1. V5Cr (Cmmm): r²SCAN, from the optical spectrum intraband plasma frequency 6.26 eV
2. Sc$_5$Rh$_{15}$B (P4/mmm): DFT-r2SCAN crystallographic density D$_x$ 9.66 g/cm³, energy above the convex hull of competing phases 43 meV/atom, cohesion energy 5.79 eV/atom, total density of states (TDOS) at E$_F$ 0.80 per eV per atom
3. ZnNi$_3$B$_4$O$_{10}$ (P1): r²SCAN+U maximum local moment m$_{max}$ 1.72 Bohr magnetons, magnetization 0.00 T, energy by which FM order is favored over the best competing order -3 meV per magnetic atom
4. ScHfN (P3m1): DFT-r2SCAN formation enthalpy -1.4 eV/atom
5. Rb2NiF6 (Fm-3m): DFT-HSE06 computed lowest direct bandgap 4.69 eV
6. Ca$_6$Sn$_2$NF (2 2 1) surface (Fm$\bar{3}$m): DFT-r2SCAN (remark: may be polar) surface energy γ 0.9 J m-2
7. LaVN3 (P21/c), temperature: 900, bands: hse06, carriers: electrons, doping: 19: r²SCAN's bands fitted to HSE06's (with spin-orbit coupling) HSE06+SOC band gap of the bands used 1.59 eV
8. Gd3AlO (P4/mbm), (100) surface: DFT-r2SCAN work function 2.8 eV
9. Ti2SiAsTe2 (P-4m2): r²SCAN+rVV10 total magnetic moment per atom 0.0 μB/atom
10. Ca$_3$Cu$_2$O$_5$ (Immm): Boltzmann equation in r²SCAN+U (remark: without scattering by spins) κ$_{lat}$ anisotropy ratio (max/min) at 300 K from BTE calculations using r2SCAN with a Hubbard U correction 1.45, lowest directional κ$_L$ at 300 K (r2SCAN+U, phonon BTE) 6.03 W/(m K), average lattice thermal conductivity at 300 K from the Boltzmann transport equation with r2SCAN+U 7.42 W/(m K), r2SCAN+U direction-averaged lattice thermal conductivity κ$_L$ for 20 nm grains at 300 K 4.44 W/(m K)
11. Rb$_2$HgAsI$_6$ (Fm$\bar{3}$m): r²SCAN+rVV10 crystallographic density D$_x$ 4.91 g/cm³, energy above the convex hull of competing phases 65 meV/atom, cohesion energy 2.18 eV/atom, total density of states (TDOS) at E$_F$ 0.19 per eV per atom
12. AlSiCN (Pca2$_1$), wavelength: 405, thickness: 400, diameter: 20, bias: 0.8, gap: HSE06, bands: semilocal: a photodiode's simulation (drift-diffusion, with HSE06's gap and AMSET on r²SCAN's bands) quantum efficiency η at λ = 405 nm 0.00 %, bandwidth-efficiency product 0.00 GHz
13. scheelite strontium tungsten oxide, temperature: 300: Boltzmann equation in the hybrid HSE06 orientationally averaged κ$_{ph}$ at T = 300 K from the BTE with HSE06 force constants 2.57 W/(m K), lattice thermal conductivity along the least conductive direction at 300 K (BTE, HSE06) 2.50 W/(m K), lattice thermal conductivity anisotropy ratio κ$_{max}$/κ$_{min}$ at 300 K (BTE, HSE06) 1.04, mean frequency-normalised phonon linewidth at 300 K from HSE06 Boltzmann transport 2.43 %, HSE06 BTE fraction of phonon thermal conductivity arising from intermode tunneling at 300 K 9.66 %; vs observed: thermal conductivity 3 W/(m K) (single crystal, 298 K)
14. Hf$_3$Zr$_2$N$_4$ (C2/m): DFT-r2SCAN crystallographic density D$_x$ 10.90 g/cm³, energy above the convex hull of competing phases 44 meV/atom, cohesion energy 7.24 eV/atom, total density of states (TDOS) at E$_F$ 0.33 per eV per atom
15. ordered Hf$_{0.5}$Zr$_{0.5}$Fe$_2$ (F$\bar{4}$3m): DFT-r2SCAN B$_0$ 144 GPa
16. ZnCN2 (I-42d): r²SCAN+rVV10 formation enthalpy -0.2 eV/atom
17. PtGe$_4$ (0 1 0) surface (Ccce): DFT-r2SCAN surface energy γ 0.5 J m-2
18. Li$_2$CaHfF$_8$ (I$\bar{4}$): the Bethe-Salpeter equation for an X-ray absorption spectrum (on r²SCAN's bands) (remark: at one of F's 2 sites) σ$_{abs}$ at the first F K-edge XAS peak (BSE) 1.02 Mb
19. Ag$_2$BeSnSe$_4$ (I$\bar{4}$), temperature: 300: Boltzmann equation in the hybrid HSE06 orientationally averaged κ$_{ph}$ at T = 300 K from the BTE with HSE06 force constants 1.30 W/(m K), lattice thermal conductivity along the least conductive direction at 300 K (BTE, HSE06) 1.22 W/(m K), lattice thermal conductivity anisotropy ratio κ$_{max}$/κ$_{min}$ at 300 K (BTE, HSE06) 1.10, mean frequency-normalised phonon linewidth at 300 K from HSE06 Boltzmann transport 3.83 %, HSE06 BTE fraction of phonon thermal conductivity arising from intermode tunneling at 300 K 7.50 %
20. NiAs-type IrSn: r²SCAN, for the best-conducting or the mean polarisation (remark: above a zero of ε1 at 1.33 eV that is too damped to count) lowest plasmon energy ħω_p (highest-conductivity or averaged polarization) 16.29 eV
21. RbMn$_6$O$_{12}$ (P$\bar{1}$): DFT-r2SCAN formation enthalpy -2.1 eV/atom
22. Bi$_6$ZrO$_{12}$ (21$\bar{3}$1) surface (R$\bar{3}$): DFT-r2SCAN (remark: perhaps lowered by a distortion) surface energy γ 0.3 J m-2
23. K2CrO3 (C2/c): Meep, on r²SCAN+U with the gap of HSE06 wire-grid polarisation extinction ratio for 248 nm light 2.1 dB, wire-grid transmission for the passed polarisation at 248 nm 91 %
24. β-yttrium sulfofluoride: r²SCAN+D4 volume 20 Å³/atom; vs observed: volume 19.75 Å³/atom (diffraction)
25. PdBe$_2$ (Fddd): DFT-r2SCAN total magnetic moment per atom 0.0 μB/atom
26. Mg$_8$ZnN$_6$ (10$\bar{1}$0) surface (P6$_3$/mcm): DFT-r2SCAN surface energy γ 1.5 J m-2
27. Ca4Ta2O9 (P-3c1): DFT-HSE06 volume 13 Å³/atom
28. Cd4TeSe3 (Pmm2): r²SCAN+rVV10 formation enthalpy -0.7 eV/atom
29. Ba$_7$In$_3$O$_2$ (I4/mmm), wavelength: 555, thickness: 200: r²SCAN+rVV10, for the best-conducting or the mean polarisation (remark: above a zero of ε1 at 1.82 eV that is too damped to count) lowest plasmon energy ħω_p (highest-conductivity or averaged polarization) 6.49 eV
30. Co$_2$Al (P$\bar{3}$m1): DFT-r2SCAN maximum local moment m$_{max}$ 2.23 Bohr magnetons, magnetization 0.97 T, modulus of the electron spin polarization P(E$_F$) 22 %, energy by which FM order is favored over the best competing order 59 meV per magnetic atom
31. Sc3GaO (Pm-3m): DFT-r2SCAN shear modulus of elasticity 74 GPa, tensile modulus 182 GPa
32. half-Heusler DyNiBi: DFT-r2SCAN (remark: 4f moments left out) total magnetic moment per atom 0.0 μB/atom